First-principles data

[evGW@r2SCAN] In2Ga3P4As (Cm), under 2 GPa pressure: theoretical band gap = 2.07 eV
[r2SCAN+D3(BJ)] C4H6 (C2/m), under biaxial strain of -1.5% in the (001) plane (remark: doubtful): volume = 8.5 Å³/atom
[PET-OMat-S (machine-learned potential)] Sr2MgNbO6 (C2/m), +1.5% biaxial strain in the (001) plane: volume = 13.5 Å³/atom
[SCAN] Sc2Ti3N4 (P-3m1), under biaxial strain of +2% in the (0001) plane: density of states within about 0.2 eV of the Fermi level = 0.418 states/eV per atom
[r2SCAN+D3(BJ)] ordered GaSe0.5S0.5 (Cm), under uniaxial strain of -3% in the [100] direction, other dimensions fixed: energy relative to the unstrained cell = 8.348 meV/atom, uniaxial stress, positive in tension = -3.727 GPa
[HSE06 hybrid DFT] cadmium tin phosphide chalcopyrite, under biaxial strain of +2% in the (100) plane, other dimensions fixed: theoretical band gap = 1.02 eV [lab value: unstrained CdSnP2 (I-42d): band gap = 1.17 eV]
[HSE06 hybrid DFT] NaKMg2BiSb (Aem2): theoretical band gap = 1.11 eV
[DFT-LDA] MgYRh2Ge2 (P-3m1): volume = 16.6 Å³/atom
[r2SCAN meta-GGA] Sc3RhNi2Ge3 (Amm2): formation energy = -0.89 eV/atom
[r2SCAN meta-GGA] Cd2Cu2PAs (P-6m2), constrained to the Ca2Cu2PAs lattice: density of states within about 0.2 eV of the Fermi level = 0.299 states/eV per atom
[MACE-MPA-0 (machine-learned potential)] HfRh4Cu2Si (P4/mmm): lowest optical phonon at the zone centre (negative if imaginary) = 109.2 cm⁻¹
[SCAN] Ag3NbSe3Te (R3m) (remark: doubtful: it includes the strain energy of another functional's geometry): formation energy = -0.41 eV/atom
[PBEsol+SOC] Fe3Co4Si (I4/mmm): density of states within about 0.2 eV of the Fermi level = 0.793 states/eV per atom, largest spin moment on one atom = 2.678 μB, largest orbital moment on one atom, in size = 0.059 μB
[SevenNet-0 (machine-learned potential)] CdAl2HfO6 (P-6m2) (remark: without LO-TO splitting): highest zone-center phonon = 707 cm-1
[PET-OMat-S (machine-learned potential)] Ba4SbAsBr2 (I-4m2): volume = 41.4 Å³/atom
[DFT (PBEsol)] Sn4CGe3 (P3m1), [0001]–[1-100] shear strain: +3.6%: density of states within about 0.2 eV of the Fermi level = 0.267 states/eV per atom, energy relative to the unstrained cell = 2.503 meV/atom, shear stress = 0.892 GPa
[DFT (PBEsol)] Pd2Au5AgHg (P1): density of states within about 0.4 eV of the Fermi level = 0.342 states/eV per atom
[DFT (PBEsol)] Y2MnS4 (Fd-3m), ε_[001] = +1%, uniaxial: uniaxial stress, positive in tension = 0.547 GPa
[DFT-LDA] niobium monoboride (Pnma) (remark: doubtful: it includes the strain energy of another functional's geometry): formation energy = -0.82 eV/atom
[mBJ] c-silicon: onset of strong absorption (10 per μm) = 3.216 eV, reflectance at 589 nm = 32.18 %, refractive index at 589 nm = 3.622, extinction coefficient at 589 nm = 0.000, refractive index at 193 nm = 1.141, extinction coefficient at 193 nm = 2.854 [lab value: refractive index = 3.42 (at 4000 nm)]
[r2SCAN meta-GGA] Ca2ZnSO6 (R-3): formation energy = -2.10 eV/atom
[PET-OMAD-S (machine-learned potential)] Au5Zn4Al (P4/mmm) (remark: without LO-TO splitting): highest zone-center phonon = 242 cm-1
[DFT (PBEsol)] TlSe-type TlInS2 (I4/mcm) (remark: without LO-TO splitting): highest zone-center phonon = 330 cm-1
[HSE06 hybrid DFT] beta-gallium(III) selenide (Cc), ε_[010] = -0.5%, uniaxial: volume = 25.3 Å³/atom [lab value: unstrained Ga2Se3 (Cc): volume = 24.56 Å³/atom (diffraction)]
[DFT (PBEsol)] zinc tungstate (Pnc2): volume = 11.0 Å³/atom [lab value: ZnWO4 (P2/c): volume = 11.03 Å³/atom (diffraction)]
[PET-OMat-S (machine-learned potential)] Mg4SSe3 (P3m1): elastic constant C44 = 14.79 GPa, Poisson's ratio (Hill average) = 0.350, longitudinal speed of sound in a polycrystal = 4.826 km/s, transverse speed of sound in a polycrystal = 2.319 km/s, elastic Debye temperature = 262.3 K
[HSE06 hybrid DFT] Mg3Zn3S2Se4 (P3m1), under 2 GPa pressure: theoretical band gap = 2.99 eV
[DFT-LDA] FePt4Zn (P4/mmm), under biaxial strain of -4.5% in the (001) plane: density of states within about 0.2 eV of the Fermi level = 0.682 states/eV per atom, spin polarisation near the Fermi level = -0.50 %, largest spin moment on one atom = 2.673 μB, magnetocrystalline anisotropy (positive for an easy axis) = 0.818 meV/atom, magnetocrystalline anisotropy per volume (positive for an easy axis) = 9.877 MJ/m³, orbital moment of the most magnetic element = 0.052 μB
[PET-OMat-S+D3(BJ) (machine-learned potential)] Ga2SSeTe (Pm): bulk modulus = 31 GPa
[WC] Li4ZrS4 (I-42m): theoretical smallest direct gap = 3.164 eV
[DFT-LDA] SiSb4Te7 (P-3m1) (remark: doubtful: the gap is so narrow that the bands may be inverted): electron effective mass = 0.11 m_e
[vdW-DF] IrCuN4 (Cmmm): formation energy = 1.15 eV/atom